Computed values

Formula & Symmetry & Case & Method & Remark & Result & experimental value \\
\hline
Hg3Zn2S2Te3 & Cm & - & HSE06 hybrid DFT & doubtful: it includes the strain energy of another functional's geometry & E_f -0.41 eV atom⁻¹ & - \\
MgGaInO4 & R3m & - & PBEsol0 & - & calculated lowest direct band-gap energy E_dir 4.470 eV & - \\
Ag3Zn3La2Sr & P-62m & - & WC & - & DOS near EF (about ±0.2 eV) 0.770 states/eV per atom & - \\
ordered Hf0.5Zr0.5Ga & C2 & -3% biaxial strain parallel to (100) & DFT (PBEsol) & - & volume 17.6 Å³ per atom & - \\
MoV2O8 & Cmm2 & +1.5% strain applied along the [100] axis & evGW0@PBEsol & doubtful: differences from other cells or methods may come from unequal k-meshes, smearings or other settings & calculated lowest direct band-gap energy E_dir 2.852 eV & - \\
CrIr5 & Cmmm & spins up-up-down & MS-PBEl & - & largest single-site spin moment (m_max) 1.755 μB & - \\
Co2TaB4 & Immm & - & DFT (PBEsol) & - & calculated energy gap 0.00 eV & - \\
BiTi2Nb2Sb & I4mm & lattice fixed to that of Zr2Ti2BiSb & r2SCAN-L & - & DOS near EF (about ±0.2 eV) 0.886 states/eV per atom & - \\
Gd2SbO2 & I4/mmm & - & DFT (PBEsol) & - & volume 19.6 Å³ per atom & - \\
Au2BeSiTe4 & I-42m & - & DFT (PBEsol) & - & DOS near EF (about ±0.2 eV) 0.116 states/eV per atom & - \\
SbNS2Cl6 & Immm & - & r2SCAN+D3(BJ) & - & volume 25.3 Å³ per atom & volume 26.22 Å³/atom (diffraction) \\
Sb2Te3 & R-3c & +2% uniaxial strain along [1-100] & r2SCANh & - & volume 36.7 Å³ per atom & unstrained Sb2Te3 (R-3m): volume 31.24 Å³/atom (diffraction) \\
Bi3S4 & R-3m & +0.8% biaxial strain in the (0001) plane & HSE06+D3(BJ) & - & calculated energy gap 0.00 eV & - \\
Au3AlO6 & C2/m & +0.5% strain applied along the [010] axis & HSE06 hybrid DFT & - & calculated lowest direct band-gap energy E_dir 2.699 eV; strain energy Es 0.235 meV per atom; axial stress under uniaxial loading (tensile positive) 1.306 GPa & - \\
Al4Ru6SiGe & C2/m & - & SevenNet-0 (machine-learned potential) & - & volume 13.4 Å³ per atom & - \\
SrAl2O4 & P21 & -0.5% biaxial strain in the (100) plane & DFT-LDA & - & calculated energy gap 4.20 eV & unstrained SrAl2O4 (P21): optical gap 6.5 eV (onset of fundamental absorption in VUV spectra) \\
SnAuCu & I4/mmm & +3.6% strain along [100], no Poisson relaxation & SevenNet-l3i5 (machine-learned potential) & - & strain energy Es 7.990 meV per atom; axial stress under uniaxial loading (tensile positive) 3.610 GPa & - \\
C9H7Bi3 & P-1 & - & BEEF-vdW & - & DOS near EF (about ±0.4 eV) 0.135 states/eV per atom & - \\
PF3 & Ama2 & +1.5% biaxial strain parallel to (100) & PBEsol+D3 & doubtful & direction-averaged hole mass mh (harmonic mean) 6.951 m_e & - \\
Mo4ReS9Te & Cm & -0.8% biaxial strain in the (001) plane & HSE06+D3(BJ) & - & calculated energy gap 0.00 eV & - \\
Al4Ga2P5As & P3m1 & - & r2SCAN+D3(BJ) & - & volume 20.7 Å³ per atom & - \\
Ti2ZrGeO8 & Cm & - & DFT (PBEsol) & - & CBM effective mass 1.09 m_e & - \\
Al9Rh5Cu & R3 & - & r2SCAN meta-GGA & - & volume 15.2 Å³ per atom & - \\
Ta2PbO6 & P4/mmm & - & HSE06 hybrid DFT & - & volume 13.8 Å³ per atom & - \\